Calculations on tetragonal CO₂ (No. 136) (under 2 GPa) with mTASK yield a calculated band-gap energy of 9.3 eV.
With PBEsol+DMFT, we obtain for VSn2PtS8 (P-3m1) a largest local d moment surviving at long times in the paramagnet of 0.980 μ_B, a largest instantaneous d-electron local moment of 1.913 μ_B and a quasiparticle mass enhancement factor m*/mb of 1.923.
With PBEsol, we obtain for tetragonal La₃Cr₂N₆ (No. 139) (treated as non-magnetic) an electronic density of states near the Fermi level (within about 0.4 eV) of 0.626 states/eV per atom and an energy referenced to the state obtained from a ferromagnetic (FM) initial guess of -1.08 meV per Cr atom.
Calculations on monoclinic Ga₃AlSb₄ (No. 8) with PBEsol yield an average volume per atom of 29 A^3/atom.
Calculations on beta′-TaRu (uniaxial strain ε = -1.5% along [001]) with WC yield an electronic density of states near the Fermi level (within about 0.2 eV) of 1.025 states/eV per atom and a ⟨vF⟩ of 4.645 10⁵ m/s.
With r²SCAN, we obtain for Nb3V5Ag (Imm2) a mass density of 7.673 g/cm³, a ⟨dNN⟩ of 2.618 Å, a lattice parameter along the a axis of 3.184 Å, a b of 9.140 Å, a c lattice constant of 9.539 Å and a mean bond length between the Ag site and its 14 nearest neighbours of 2.957 Å.
With SCAN+rVV10, we obtain for monoclinic C₂H₆Mg (No. 14) (remark: doubtful: it includes the strain energy of another functional's geometry) a formation enthalpy of -0.1 eV per atom.
With rev-vdW-DF2, we obtain for monoclinic Sn₂Ge₂SeTe₃ (No. 6) (uniaxial strain ε = -1.6% along [010]) an average volume per atom of 29 A^3/atom.
With HSE06, we obtain for In3AlSb4 (Pmm2) a relative energy E_rel (reference: I-42m ordering) of 2.751 meV atom⁻¹.
With r²SCAN, we obtain for monoclinic Cu₂HgGeSeTe₃ (No. 8) ((001) plane strained biaxially by +1.2%) a lattice parameter along the a axis of 8.713 Å, a b of 8.731 Å, a c lattice constant of 7.206 Å, a mass density of 6.509 g/cm³, a ⟨dNN⟩ of 2.529 Å and a minimum distance from Hg to its nearest neighbors of 2.781 Å.
With r²SCAN, we obtain for rhombohedral Hf₂GaC (No. 160) (under 8 GPa) a lattice parameter along the a axis of 3.215 Å, a c lattice constant of 20.74 Å, a mass density of 11.77 g/cm³, a ⟨dNN⟩ of 2.393 Å, a minimum distance from Hf to its nearest neighbors of 2.218 Å and a distance from hafnium to the furthest atom in its first coordination sphere of 2.254 Å.
With PBEsol, we obtain for monoclinic Sc₂GeO₅ (No. 15) (+2% [010] uniaxial strain, lateral dimensions fixed) (remark: doubtful) an orientationally averaged effective hole mass (harmonic average) of 2.763 m0.
Calculations on orthorhombic Al₃In₃P₂Bi₃Sb (No. 25) with PET-OMAD-S (machine-learned potential) yield an average volume per atom of 30 A^3/atom.
With OFR2, we obtain for K2FeRuO6 (R3m) (-0.5% uniaxial strain along [0001]) an electronic density of states near the Fermi level (within about 0.2 eV) of 0.269 states/eV per atom, a spin polarization around the Fermi energy of -11.51 % and a highest spin magnetic moment among all atomic sites of 1.356 μ_B.
Calculations on orthorhombic NaMnSnO₄ (No. 63) with r²SCAN yield a calculated band gap on the k-point mesh, which may exceed the true gap (0 if below 0.1 eV) of 0.00 eV.
Measurements on unstrained MgTa2O6 (P42/mnm) find a band gap of 4.28 eV (absorption edge in optical transmission). With DD-RSH-CAM, we obtain for trirutile MgTa₂O₆ (uniaxial strain ε = -3% along [110]) a calculated minimum direct energy gap of 5.624 eV.
With B3LYP, we obtain for triclinic C₂H₇N₃O₂ (No. 2) ((010) plane strained biaxially by +2.4%) a calculated band-gap energy of 5.6 eV.
Calculations on rhombohedral Pb₃CdS₄ (No. 166) with PBEsol yield an elastic Debye temperature θD of 218.0 K.
Calculations on orthorhombic Ga₂SiSe (No. 39) with MACE-MPA-0 (machine-learned potential) yield an average volume per atom of 24 A^3/atom.
With HSE06, we obtain for orthorhombic NaP₃O₄Br₂ (No. 38) a calculated minimum direct energy gap of 2.110 eV and an orientationally averaged effective hole mass (harmonic average) of 0.699 m0.
With LDA, we obtain for rhombohedral KInBr₃ (No. 146) an average volume per atom of 33 A^3/atom.
Calculations on tetragonal Co₃Al₄ (No. 139) ((001) plane strained biaxially by +1.5%) with PBEsol yield an electronic density of states near the Fermi level (within about 0.2 eV) of 0.677 states/eV per atom, a spin polarization around the Fermi energy of -31.17 %, a highest spin magnetic moment among all atomic sites of 0.975 μ_B, a magnetocrystalline anisotropy energy density (positive for an easy axis) of -0.902 MJ/m³, an orbital contribution to the magnetic moment of the most magnetic element of 0.042 μ_B and a strain energy Es of 3.302 meV atom⁻¹.
Calculations on triclinic Ti₂Co₃NiSiGe₃ (No. 1) (uniaxial strain ε = +1% along [100]) with r²SCAN yield an electronic density of states near the Fermi level (within about 0.2 eV) of 0.711 states/eV per atom, a strain energy Es of 0.973 meV atom⁻¹ and a uniaxial normal stress (compression negative) of 2.120 GPa.
Calculations on monoclinic PS₃F (No. 7) ((100) plane strained biaxially by +3.6%) with LDA yield a calculated minimum direct energy gap of 2.218 eV.